Ca2AsH (P-3m1)
functional: PET-MAD-S 1.6 (machine-learned potential)
remark: without LO-TO splitting
top zone-centre optical mode: 519 cm-1

B11 TiAg (P4/nmm), +2.4% uniaxial strain along [110], other dimensions held
functional: r²SCAN
remark: without LO-TO splitting
top zone-centre optical mode: 293 cm-1

SnCd4Se5 (I-4), +3% biaxial strain in the (001) plane
functional: PBEsol
remark: without LO-TO splitting
top zone-centre optical mode: 177 cm-1

CaMg2Te3 (Immm, #71)
functional: MACE-MPA-0 (machine-learned potential)
remark: without LO-TO splitting
top zone-centre optical mode: 186 cm-1

aluminum(III) oxide (Al2O3) (Cmc2_1, #36), under biaxial strain of +2% in the (001) plane
functional: PBEsol
remark: without LO-TO splitting
top zone-centre optical mode: 1006 cm-1
experiment: unstrained Al2O3 (corundum, R-3c): highest zone-centre phonon = 751 cm⁻¹ (ceramic, Raman backscattering)

BeSnGe2P4 (I-4, #82)
functional: MACE-MPA-0 (machine-learned potential)
remark: without LO-TO splitting
top zone-centre optical mode: 509 cm-1

InGa3As2Sb2 (R3m)
functional: PBEsol
remark: without LO-TO splitting
top zone-centre optical mode: 249 cm-1

zirconium(IV) carbide (ZrC) (P6/mmm, #191)
functional: HSE06
remark: without LO-TO splitting
top zone-centre optical mode: 670 cm-1

Rb2ZnF6 (Fm-3m, #225)
functional: vdW-DF-cx
remark: without LO-TO splitting
top zone-centre optical mode: 441 cm-1

RbLaSnBr6 (P312, #149)
functional: PBEsol
remark: without LO-TO splitting
top zone-centre optical mode: 166 cm-1

CaPd2AsP3 (Imm2, #44), under biaxial strain of +1.2% in the (001) plane
functional: r²SCAN
remark: without LO-TO splitting
top zone-centre optical mode: 491 cm-1

SrBiSe3 (C2/m)
functional: PET-OMat-S (machine-learned potential)
remark: without LO-TO splitting
top zone-centre optical mode: 211 cm-1

Mg5ZnS2Te4 (P3m1), -1.2% biaxial strain in the (0001) plane
functional: r²SCAN
remark: without LO-TO splitting
top zone-centre optical mode: 377 cm-1

CsRbOsO4 (I-4, #82)
functional: r²SCAN
remark: without LO-TO splitting
top zone-centre optical mode: 895 cm-1

ordered Zn0.25Hg0.75Se (R3m, #160)
functional: r²SCAN
remark: without LO-TO splitting
top zone-centre optical mode: 215 cm-1

Mo2AlRh (I4/mmm, #139)
functional: PBEsol
remark: without LO-TO splitting
top zone-centre optical mode: 333 cm-1

Cu2ZnSiSSe3 (Cm, #8), under biaxial strain of +1.6% in the (001) plane
functional: PBEsol
remark: without LO-TO splitting
top zone-centre optical mode: 440 cm-1

ZrGa2-type TiAl2, sheared by +2.25% between the [100] and [001] axes
functional: HSE06
remark: without LO-TO splitting
top zone-centre optical mode: 365 cm-1

Mg3Co4Si4 (I-43m)
functional: PBEsol
remark: without LO-TO splitting
top zone-centre optical mode: 530 cm-1

MnCo2AuN (P4/mmm, #123), lattice parameters set to MnCo2CuN values
functional: r²SCAN
remark: without LO-TO splitting
top zone-centre optical mode: 734 cm-1

Pb2Nb2O7 (Cmc21)
functional: PBEsol
remark: without LO-TO splitting
top zone-centre optical mode: 836 cm-1

hcp aluminium, uniaxially strained by +1.6% along [0001], zero transverse strain
functional: r²SCAN
remark: without LO-TO splitting
top zone-centre optical mode: 318 cm-1

NaHf2N3 (P-3m1, #164), under biaxial strain of +1% in the (0001) plane
functional: HSE06
remark: without LO-TO splitting
top zone-centre optical mode: 646 cm-1

Si7C (Pmm2), -1.2% uniaxial strain along [010]
functional: r²SCAN
remark: without LO-TO splitting
top zone-centre optical mode: 710 cm-1